First-principles data

A free-standing 2D crystal of PbCdO2 [P4mm] (2 layers) was studied in PBE0@PBE, where its theoretical E_g^dir equals 4.216 eV.

Within PBE0@PBE, a free-standing 2D crystal of MoWTe4 [Pmma] (2 layers) is found to have a theoretical E_g^dir of 2.133 eV.

Within DFT-PBE, HfSe2(001) [P2_1/c] (6.6 Å film) is found to have a theoretical E_g^dir of 1.380 eV. In the lab, bulk HfSe2 (1T, P-3m1) shows a smallest direct gap of 2.02 eV (reflectivity).

Within HSE06@PBE, AlGa2Sb3 [P3m1] is found to have a theoretical E_g^dir of 0.853 eV.

Within PBE0@PBE, the (110) surface of Si2N2O [Cmc21] (14.1 Å film) is found to have a theoretical E_g^dir of 6.224 eV.

Within HSE06@PBE, ZB InP(110) (4.2 Å film) is found to have a theoretical E_g^dir of 2.476 eV. When bulk InP (F-43m) is measured, the band gap is 1.35 eV (300 K).

Within DFT (LDA), the (11-20) surface of Hg2STe [R3m] (4.4 Å film) is found to have a theoretical E_g^dir of 1.206 eV.

Within DFT (LDA), rutile GeO2(100) [P4_2/mnm] (9.0 Å film) is found to have a theoretical E_g^dir of 2.004 eV. Experimentally, bulk GeO2 (rutile, P42/mnm) has a band gap of 4.68 eV (10 K, optical absorption).

Within DFT-HSE06, ZrO2(100) [P4_2/nmc] (5.4 Å film) is found to have a theoretical E_g^dir of 4.106 eV. As measured, ZrO2 (tetragonal, P42/nmc) has a smallest direct gap of 5.87 eV (film, nanostructure, 5 nm layers in Al2O3 nanolaminate, Al2O3 absorption subtracted, optical transmission and reflection).

Within HSE06@PBE, the (100) surface of InGaSTe [Pmn21] (6.1 Å film) is found to have a theoretical E_g^dir of 0.968 eV.

Within GLLB-SC, Si2GeN4 [P21/m] is found to have a theoretical E_g^dir of 5.845 eV.

Within DFT (LDA), beta-InSe [P63/mmc] is found to have a theoretical E_g^dir of 0.279 eV. As measured, InSe (P63/mmc) has a band gap of 1.34 eV (single crystal, 17 K, optical absorption edge).

Within DFT-PBE, SnPbSeTe(11-20) [R3m] (6.7 Å film) is found to have a theoretical E_g^dir of 0.789 eV.

SnGeSiN4 [P21/m] was studied in DFT-PBE, where its theoretical E_g^dir equals 1.602 eV.

HfZrO4 [Pmmn] was studied in DFT (LDA), where its theoretical E_g^dir equals 4.079 eV.

Within HSE06@PBE, a free-standing 2D crystal of HfSSe [C2/m] (2 layers) is found to have a theoretical E_g^dir of 1.386 eV.

Within DFT-PBE, gamma-CuI(110) (6.3 Å film) is found to have a theoretical E_g^dir of 1.810 eV. When bulk CuI (F-43m) is measured, the band gap is 2.95 eV (298 K).

Within PBE0@PBE, Al3GaN4 [Pmn2_1] is found to have a theoretical E_g^dir of 5.396 eV. Experiment gives Al0.75Ga0.25N (alloy, wurtzite, P63mc) a band gap of 5.25 eV (film, 300 K, deep-UV photoluminescence).

Within HSE06@PBE, ZrHf2SSe5 [Cm] is found to have a theoretical E_g^dir of 1.569 eV.

Within DFT-PBEsol, GeSiO4(100) [P-42_1m] (6.5 Å film) is found to have a theoretical E_g^dir of 2.984 eV.

The (11-20) surface of MgZn2S3 [R3m] (5.8 Å film) was studied in HSEsol, where its theoretical E_g^dir equals 4.016 eV.

HgCdS2(11-20) [P3m1] (8.4 Å film) was studied in HSE06@PBE, where its theoretical E_g^dir equals 2.137 eV.

Within MS2, HgCdSeTe(11-20) [R3m] (6.7 Å film) is found to have a theoretical E_g^dir of 1.124 eV.

Within DFT-PBE, a (110) surface slab of PdScSb (about 9 Å thick (on the ordered crystal's own axes)) (remark: doubtful: the gap is so narrow that the bands may be crossed or inverted) is found to have a theoretical E_g^dir of 0.077 eV.

B1 SrO(110) (7.2 Å film) was studied in HSE06@PBE, where its theoretical E_g^dir equals 3.259 eV. Experiment gives SrO (Fm-3m) a smallest direct gap of 5.79 eV (at X, at an unstated temperature, by optical measurements, on a single crystal).

Within HSE06@PBE, Cs2HF(11-20) [R-3m] (8.8 Å film) is found to have a theoretical E_g^dir of 3.169 eV.

The (11-20) surface of Ga3SbAs2 [P3m1] (8.4 Å film) was studied in DFT-PBE, where its theoretical E_g^dir equals 0.945 eV.

GeAsSe [Pnna] was studied in HSE06@PBE, where its theoretical E_g^dir equals 2.438 eV.

antifluorite Rb2Se(110) (5.7 Å film) was studied in PBE0@PBE, where its theoretical E_g^dir equals 3.116 eV.

InAl5As6(010) [Cm] (6.1 Å film) was studied in revPBE, where its theoretical E_g^dir equals 0.434 eV.

Within HSE06@PBE, In2TeS(100) [Pmn2_1] (8.4 Å film) is found to have a theoretical E_g^dir of 1.700 eV.

Within HSE06@PBE, LuF3(10-10) [P-3m1] (10.1 Å film) is found to have a theoretical E_g^dir of 9.243 eV.